Calculated properties

crystal & symmetry & case & method & remark & calculated bandgap [eV] & experiment \\
\hline
SrGaSiH (112̄0) & P3m1 & 4.2 Å thick film & GW (G0W0 from PBE) & - & 1.73 & - \\
Cu₂CrSe₄ & I4̄2m & - & HISS & - & 1.18 & - \\
Co₄AgAl₅ & P4/mmm & - & HISS & - & 0.00 & - \\
NiAgCu₄ & P3̄m1 & - & r2SCAN & - & 0.00 & - \\
CsVSe₂ & C2/c & - & HSE06 & - & 0.91 & - \\
In₃GaTeSe₃ & Pm & - & HSE06+D3(BJ) & - & 1.21 & - \\
Ta₃W₅ (110) & P4/mmm & 11.3 Å thick film & HISS & - & 0.00 & - \\
Hf₂CSb & R3̄m & - & PBEsol & - & 0.00 & - \\
MnGaB & Cmmm & - & HSEsol & - & 0.00 & - \\
YScInN₃ (100) & P4/nmm & 9.9 Å thick film & HISS & - & 1.90 & - \\
BiSbV₂O₈ & Pnc2 & - & optB88-vdW & - & 2.15 & - \\
KRbCdSiS4 & I222 & - & GW (G0W0 from r2SCAN) & - & 4.69 & - \\
Y₃Zn₂Si₄ (010) & C2/m & 8.1 Å thick film & HSE06 & - & 0.00 & - \\
InAlPAs & P222₁ & - & r2SCAN0 & - & 2.80 & - \\
TiV₂WN₂ (100) & Imm2 & 5.9 Å thick film & HSE06 & - & 0.00 & - \\
Hf₂ZrNbN₃ (112̄0) & R3m & 4.8 Å thick film & r2SCAN & - & 0.00 & - \\
K6H4ClF & C2/m & - & HISS & - & 5.13 & - \\
TaAsTe (100) & Immm & 7.1 Å thick film & HSE06 & - & 0.00 & - \\
Ru₂Co₅ (101̄1) & R3̄m & 11.0 Å thick film & r2SCAN+rVV10 & - & 0.00 & - \\
SrRhAs & P2₁3 & - & optB88-vdW & - & 0.00 & - \\
gadolinium tantalate (GdTaO₄) & P2/c & (010) facet, 10.9 Å thick film & HSE06 & doubtful: the k-points may have missed a band edge, or a crossing of bands & 5.70 & - \\
PdAuSb2 & P-3m1 & (10-10) surface, 3.7 Å film & HSE06 & - & 0.00 & - \\
Cs₂MgZnTl₂F₈ & Amm2 & - & HSE06 & - & 5.53 & - \\
Y₄PdCu₂Zn & - & (112̄0)-oriented slab, ≈7-Å-thick layer, film plane {110} in the underlying cubic frame, outermost Cu exchanged for Au & HSE06 & - & 0.00 & - \\
La₂Pt₆Zn & - & (0001)-oriented slab, thickness: approx. 12 Å, indexing: ordered cell, substitution: Ir for outermost Pt & PBEsol & - & 0.00 & - \\
Tm₂Au₂In (100) & P4/mbm & 3.9 Å thick film & PBEsol & - & 0.00 & - \\
barium hexafluorosilicate (BaSiF₆) & R3̄m & (112̄0) facet, 14.4 Å thick film & HSE06 & - & 9.25 & - \\
CaMgF4 & P4/mmm & - & HSE06 & - & 8.45 & - \\
hexagonal diamond Si & P63/mmc & (10-11) surface, 7.3 Å film, hydrogen-capped & HSE12s & - & 1.73 & bulk Si (4-layer polytype, P63/mmc): band gap = 1.2 eV (optical transmission) \\
TiCuAl (112̄0) & P6̄m2 & 8.4 Å thick film & HSEsol & - & 0.00 & - \\
Ba₂NiH₄ & I4/mmm & - & PBE0 & - & 2.06 & - \\
K₄Ta₃BiO₁₂ & Im3̄m & - & HSE06 & - & 2.22 & - \\